DFT results

At the rVV10 level, GeBi2Sb2S7 (space group P3m1) shows a formation energy per atom of -0.42 eV atom⁻¹.
At the WC level, W3NbC4 (space group P4/mmm) shows a mean density of states in a window of roughly ±0.2 eV centred on EF of 0.488 states/eV per atom.
At the SevenNet-0 (machine-learned potential) level, MoCo3Si8 (space group Cmmm) (remark: doubtful: it relaxed to a cell whose proportions differ from the given one's by over 8%) shows an atomic volume of 13.6 Å3/atom.
At the GFN1-xTB (tight binding) level, Ga2PAs (space group Pm) (Pm order with 44% unlike pairs) shows a relative energy vs. the Pm ordering with 56% heteroatomic pairs of 2.865 meV/atom.
As measured, Lu2O3 (Ia-3) has a volume of 14.04 Å³/atom (diffraction). At the PBEsol level, cubic Lu2O3 (remark: doubtful) shows an atomic volume of 13.7 Å3/atom.
According to r2SCAN, Si3As4 (space group I-43d) has a computed E_gap of 0.00 eV.
According to PBEsol, KNbO3 (space group Pm-3m) (-1.6% uniaxial strain along [111]) (remark: doubtful: the result may have an error that comes from the set-up or the analysis) has an electron effective mass m* of 0.39 mₑ.
Measurements on Rb2TiCl6 (Fm-3m) find a formation enthalpy of -1767 kJ/mol. At the PBE level, vacancy-ordered double perovskite Rb2TiCl6 (space group Fm-3m) shows a formation energy per atom of -1.87 eV atom⁻¹.
According to r2SCAN+rVV10, HfZr2VS8 (space group Amm2) has a spin polarization ratio near the Fermi energy of 82.80 % and a maximum local spin moment of 1.398 Bohr magnetons.
At the HSE06@PBE level, a sheet of Sb4S3SeTe2 (-1.2% uniaxial strain in its plane, at right angles to a shortest lattice vector) shows a computed lowest direct bandgap of 1.349 eV.
At the PW91 level, MgMnBi (space group F-43m) shows a mean density of states in a window of roughly ±0.2 eV centred on EF of 0.881 states/eV per atom, a Fermi-surface average of vF of 2.449 10⁵ m/s, a spin polarization ratio near the Fermi energy of -78.53 % and a maximum local spin moment of 3.595 Bohr magnetons.
At the revPBE+D3 level, ordered In0.5Ga0.5Te (space group R-3m) (remark: doubtful: it includes the strain energy of another functional's geometry) shows a formation energy per atom of -0.30 eV atom⁻¹.
According to PBE, La2SbF2Cl (space group P4mm) has an atomic volume of 22.6 Å3/atom.
According to PET-MAD-S 1.6+D3(BJ) (machine-learned potential), Br2Cl3F3 (space group Cm) ([010] axis strained uniaxially by -2.4%) has an atomic volume of 20.4 Å3/atom.
At the PBEsol level, Na2Li2TeSe (space group R3m) (remark: doubtful) shows a mh* (harmonic average over directions) of 0.594 mₑ.
In experiments on TiS2 (C2/m), the volume is 39.12 Å³/atom (diffraction). According to LDA, cubic TiS2 (space group Fd-3m) has an atomic volume of 17.8 Å3/atom.
At the LDA level, GdRu2 (space group Fd-3m) (-1.2% biaxial strain in the (001) plane) shows a D_calc of 11.76 g/cm3, a ⟨dNN⟩ of 2.742 Å, a shortest center-to-vertex distance in the Gd coordination polyhedron of 3.046 Å, a largest Gd–ligand distance in the first coordination shell of 3.207 Å and an out-of-plane strain normal to (001) of 2.070 %.
At the PBE+D3(BJ) level, TaMoS4 (space group P-6m2) ((0001) in-plane biaxial strain of +3.6%, no out-of-plane cell relaxation) shows a mean density of states in a window of roughly ±0.2 eV centred on EF of 0.414 states/eV per atom, an E(ε) − E(0) of 35.66 meV/atom and an average of the two in-plane principal stresses (tension taken as positive) of 8.495 GPa.
In the lab, unstrained SrZrO3 (Pnma) shows a volume of 13.79 Å³/atom (diffraction). According to rigid-ion Morse (force field), SrZrO3 (space group Imma) (biaxially strained by -0.8% in the (001) plane) has an atomic volume of 14.0 Å3/atom.
According to vdW-DF-cx, Mn2FeNi9 (space group Cmmm) (biaxially strained by +2% in the (001) plane) has a computed E_gap of 0.00 eV.
According to r2SCAN, SrCaTi2O6 (space group I-42m) (biaxially strained by -1.2% in the (001) plane) (remark: without LO-TO splitting) has a top zone-centre optical mode of 842 cm⁻¹.
At the PBE level, CuZnAs (space group F-43m) (biaxially strained by +2% in the (001) plane) shows a mean density of states in a window of roughly ±0.2 eV centred on EF of 0.120 states/eV per atom, an E(ε) − E(0) of 2.704 meV/atom and an average of the two in-plane principal stresses (tension taken as positive) of 1.093 GPa.
At the HSE06@PBE level, SnC (space group P-6m2) shows a computed lowest direct bandgap of 1.732 eV.
According to PBE, Pt3Cd3Sn2 (space group Pm) has a computed E_gap of 0.00 eV.